hybrid DFT (HSE06) run on Rb2KIrBr6 (No. 225) finished: formation energy per atom = -1.34 eV per atom
hybrid DFT (HSE06) run on K3Na2AgTe3 (No. 38) finished: formation energy per atom = -0.96 eV per atom
OFR2 run on Ir2Si3 (No. 194) finished: formation energy per atom = -0.54 eV per atom
rSCAN run on RbCuZnSe2 (Cmme) (remark: doubtful: it includes the strain energy of another functional's geometry) finished: formation energy per atom = -0.81 eV per atom
r2SCAN+D3(BJ) run on Sr2V2O7 (No. 12) finished: formation energy per atom = -3.01 eV per atom
optB88-vdW run on In2Ga3P4Sb (R3m) (remark: doubtful: it includes the strain energy of another functional's geometry) finished: formation energy per atom = -0.23 eV per atom
PET-OMat-S (machine-learned potential) run on IrCu7 (No. 225) finished: formation energy per atom = 0.03 eV per atom
DFT (r2SCAN) run on HfTaNbC3 (No. 164) finished: formation energy per atom = -0.88 eV per atom
DFT (PBEsol) run on CaRhO6Br (No. 149) finished: formation energy per atom = -0.95 eV per atom
DFT (PBEsol) run on K2TeBr4I2 (I4/m) finished: formation energy per atom = -1.10 eV per atom
DFT (PBEsol) run on CoNiCu8 (No. 10) finished: formation energy per atom = 0.04 eV per atom
DFT (PBEsol) run on ScNi4In (No. 65) finished: formation energy per atom = -0.27 eV per atom
r2SCAN+D3(BJ) run on Mn2F3I (No. 8) (remark: not the ground state) finished: formation energy per atom = -2.23 eV per atom
hybrid DFT (HSE06) run on Ag5Sn (No. 155) finished: formation energy per atom = -0.01 eV per atom
RPA@r2SCAN run on Rh2CuAl (No. 123) finished: formation energy per atom = -0.52 eV per atom
DFT-LDA run on Al4PAs3 (Pmm2) finished: formation energy per atom = -0.50 eV per atom
RPA@r2SCAN run on NbB4 (No. 71) finished: formation energy per atom = -0.08 eV per atom
PET-OMat-S (machine-learned potential) run on La2Rh (No. 164) finished: formation energy per atom = -0.53 eV per atom
DFT-LDA run on Si2Al3 (No. 166) finished: formation energy per atom = 0.15 eV per atom
SCAN+rVV10 run on InGaAl2AsPSb2 (No. 1) finished: formation energy per atom = -0.27 eV per atom
RPA@r2SCAN run on ScTiP2 (No. 123) finished: formation energy per atom = -1.33 eV per atom
PBEsol+D3 run on Cs2NaLuCl6 double perovskite (No. 225) (remark: doubtful: it includes the strain energy of another functional's geometry) finished: formation energy per atom = -2.32 eV per atom; vs measured: formation enthalpy -2390 kJ/mol (ideal cryolite (elpasolite), cubic, single crystal, 298 K, solution calorimetry with thermochemical cycle)
OFR2 run on LaAuSi (Pmmm) (remark: doubtful: it includes the strain energy of another functional's geometry) finished: formation energy per atom = -0.89 eV per atom
DFT (PBEsol) run on Sb2Te3 (No. 43) (remark: doubtful: it relaxed to a cell whose proportions differ from the given one's by over 8%) finished: formation energy per atom = -0.04 eV per atom; vs measured: Sb2Te3 (rhombohedral, R-3m): formation enthalpy -56.5 kJ/mol (298 K)
DFT (r2SCAN) run on MgZr3Ir2NiAl2 (No. 38) finished: formation energy per atom = -0.77 eV per atom
PET-MAD-S 1.6 (machine-learned potential) run on Al4GaSb4As (No. 44) finished: formation energy per atom = -0.31 eV per atom
PET-OMat-S (machine-learned potential) run on ordered Mg0.75Hg0.25Se (No. 221) finished: formation energy per atom = -0.90 eV per atom
DFT (PBEsol) run on BaSnF4 (P4/mmm) finished: formation energy per atom = -3.06 eV per atom
hybrid DFT (HSE06) run on Tl3VS4 (No. 217) finished: formation energy per atom = -0.66 eV per atom
PET-OMat-S (machine-learned potential) run on TaNb5N6 (No. 174) finished: formation energy per atom = -1.09 eV per atom
MACE-MPA-0 (machine-learned potential) run on Ga2PBi (No. 122) finished: formation energy per atom = -0.17 eV per atom
PET-OMat-S (machine-learned potential) run on Rh2CuAl3 (P-3m1) finished: formation energy per atom = -0.76 eV per atom